First-principles data

crystal & symmetry & system & method & result & observed \\
\hline
A15 V3Ga & Pm-3n & at 16 GPa & PBEsol & cell length a 4.608 Å; density ρ 7.556 g cm⁻³; mean nearest-neighbour distance 2.372 Å; shortest Ga nearest-neighbour distance 2.576 Å; first-shell Ga bond distance (max.) 2.576 Å; volumetric change -7.126 % & V3Ga (A15, Pm-3n) at ambient pressure: a = 4.816 Å; V3Ga (A15 (Cr3Si type), Pm-3n) at ambient pressure: density = 6.6 g/cm³ \\
PbGe$_7$ & P3m1 & at a pressure of 3 GPa & PBEsol & cell length a 4.033 Å; c-axis length 13.46 Å; density ρ 6.267 g cm⁻³; mean nearest-neighbour distance 2.458 Å; shortest Pb nearest-neighbour distance 2.609 Å; first-shell Pb bond distance (max.) 2.667 Å & - \\
Fe$_4$Co & Fmmm & - & PBEsol & cell length a 2.795 Å; lattice parameter b 3.965 Å; c-axis length 19.84 Å; density ρ 8.530 g cm⁻³; mean nearest-neighbour distance 2.419 Å; shortest Co nearest-neighbour distance 2.415 Å & - \\
WC-type VN & P-6m2 & - & PBEsol & cell length a 2.713 Å; c-axis length 2.623 Å; density ρ 6.452 g cm⁻³; mean nearest-neighbour distance 2.043 Å; shortest V nearest-neighbour distance 2.043 Å; first-shell V bond distance (max.) 2.043 Å & VN (Fm-3m): density = 6 g/cm³ \\
ordered In$_{0.25}$Ga$_{0.25}$Al$_{0.5}$Sb & P1 & Cm-type order, 54% pairs of dissimilar atoms & r2SCAN & cell length a 4.427 Å; lattice parameter b 7.668 Å; c-axis length 7.674 Å; density ρ 4.905 g cm⁻³; mean nearest-neighbour distance 2.683 Å & - \\
phenacite-type Ge$_3$N$_4$ & - & (0001) biaxial strain, ε = -0.75% & PBEsol & cell length a 7.996 Å; c-axis length 3.096 Å; density ρ 5.307 g cm⁻³; mean nearest-neighbour distance 1.830 Å; shortest N nearest-neighbour distance 1.826 Å; first-shell N bond distance (max.) 1.842 Å & unstrained Ge3N4 (P63/m): a = 8.038, c = 3.074 Å (powder); unstrained Ge3N4 (rhombohedral, R-3): density = 5.29 g/cm³ (X-ray) \\
Gd$_3$Pd$_2$Si$_3$ & Cmcm & - & PBE+U & cell length a 4.280 Å; lattice parameter b 10.62 Å; c-axis length 14.25 Å & - \\
ordered In$_{0.5}$Ga$_{0.5}$P$_{0.5}$Sb$_{0.5}$ & P3m1 & (0001) biaxial strain, ε = +1% & PBEsol & cell length a 4.267 Å; c-axis length 6.929 Å; density ρ 5.126 g cm⁻³; mean nearest-neighbour distance 2.492 Å; shortest Ga nearest-neighbour distance 2.372 Å; first-shell Ga bond distance (max.) 2.633 Å & - \\
ZrMoP$_2$ & Imm2 & +0.5% [001] uniaxial strain & PBEsol & cell length a 3.243 Å; lattice parameter b 3.399 Å; c-axis length 11.60 Å; density ρ 6.468 g cm⁻³; mean nearest-neighbour distance 2.493 Å; shortest P nearest-neighbour distance 2.433 Å & - \\
Co2Pt3Si10 & I4/mmm & at 1.5 GPa & r2SCAN & cell length a 3.848 Å; c-axis length 29.01 Å; density ρ 7.609 g cm⁻³; mean nearest-neighbour distance 2.366 Å; shortest Si nearest-neighbour distance 2.307 Å; first-shell Si bond distance (max.) 2.721 Å & - \\
InAlSb2 & P-4m2 & - & PBEsol & cell length a 4.487 Å; c-axis length 6.323 Å; density ρ 5.026 g cm⁻³; mean nearest-neighbour distance 2.716 Å; shortest In nearest-neighbour distance 2.805 Å; first-shell In bond distance (max.) 2.805 Å & - \\
Mo$_2$RuCuAl$_8$ & Pmm2 & (001) biaxial strain, ε = -2% & r2SCAN & cell length a 2.726 Å; lattice parameter b 4.288 Å; c-axis length 17.59 Å; density ρ 4.623 g cm⁻³; mean nearest-neighbour distance 2.540 Å; shortest Ru nearest-neighbour distance 2.491 Å & - \\